First-principles data

O$_6$Sc$_4$Sr (C2/m, no. 12) / DFT-r2SCAN / formation enthalpy -3.4 eV per atom
AlCNSi (Pmc2$_1$, no. 26) / DFT-r2SCAN / bulk modulus B$_0$ 219 GPa
FeLaSi$_3$ (I4mm, no. 107) / linear response in r²SCAN / electron-phonon coupling strength 0.34
BiCl$_2$O$_4$YZr (I4mm, no. 107) / HSE06 with spin-orbit coupling / HSE06 lowest direct band gap minus fundamental band gap, both including spin–orbit coupling 0.60 eV / valley splitting energy at the top of the valence band with the HSE06 hybrid functional 0.000 meV / HSE06 Rashba fraction of the CBM spin texture 100 %
AlNZn$_2$Zr$_3$ (Fd$\bar{3}$m, no. 227) / DFT-r2SCAN / bulk modulus B$_0$ 141 GPa
AgMg$_3$ (Pm$\bar{3}$m, no. 221), (110) facet / DFT-PBEsol / surface energy per unit area 0.8 J/m²
strontium telluride (SrTe) (P6$_3$/mmc, no. 194) / DFT-r2SCAN / bulk modulus B$_0$ 35 GPa; vs experiment: SrTe (Fm-3m): bulk modulus = 39.5 GPa (powder)
Ta2OsIrSnSb (R3m), temperature: 300 / Boltzmann equation in PET-MAD, on a structure that the potential relaxed and DFT didn't / relative weight of the Wigner coherence term in κ$_{lat}$ at 300 K (BTE with an ML interatomic potential) 0.50 % / fractional four-phonon scattering rate Γ$_4$/Γ$_{tot}$ of heat-carrying phonons at 300 K from the Boltzmann transport equation (BTE) using an ML interatomic potential 3.4 % / phonon mean free path at 50% cumulative lattice thermal conductivity at 300 K (BTE, machine-learning potential) 64.2 nm / κ$_{lat}$ (a axis, 300 K, MLIP-BTE) 15.28 W/m-K / phononic thermal conductivity κ$_{ph}$ parallel to the crystallographic b axis at 300 K from the BTE with a machine learning potential (MLP) 15.28 W/m-K / MLIP-based BTE lattice thermal conductivity along c at 300 K 14.94 W/m-K
Ba$_2$O$_{16}$Zr$_7$ (R$\bar{3}$, no. 148) / DFT-r2SCAN / lattice thermal conductivity κ$_a$ at 300 K from r2SCAN BTE calculations 4.46 W/m-K / κ$_L$ along b at 300 K (r2SCAN, phonon BTE) 4.46 W/m-K / c-axis lattice thermal conductivity at 300 K from the Boltzmann transport equation with r2SCAN 5.93 W/m-K / thermal-conductivity-weighted median phonon mean free path at 300 K from r2SCAN BTE calculations 35.8 nm / direction-averaged phonon thermal conductivity of the isotopically pure crystal at 300 K from the Boltzmann transport equation with r2SCAN 4.97 W/m-K / 4ph scattering rate Γ$_{4ph}$ normalised by the total rate for heat-carrying modes at 300 K (BTE with r2SCAN force constants) 4.0 %
CaGeLi$_2$SeSnTe$_3$ (R3m, no. 160) / HSEsol / formation enthalpy -0.9 eV per atom
pyrite-type CdS2 (Pa-3), temperature: 900, bands: hse06, carriers: electrons, doping: 19 / AMSET without the carriers' screening of phonons (r²SCAN's bands fitted to HSE06's, with spin-orbit coupling) / S (AMSET, n$_e$ = 10¹⁹ cm⁻³, T = 900 K) -537 μV/K / AMSET-calculated power factor (PF) at 900 K, maximised over electron concentration 16.4 μW/(cm K²) / maximum n-type power factor along the best axis at 900 K (AMSET) 16.4 μW/(cm K²) / AMSET n-type PF_best/PF_worst at 900 K and the optimal doping for the best axis 1.0 / maximum n-type thermoelectric figure of merit at 900 K for an assumed κ$_L$ 0.90
CuGa$_2$ (Fm$\bar{3}$m, no. 225) / DFT-r2SCAN / bulk modulus B$_0$ 91 GPa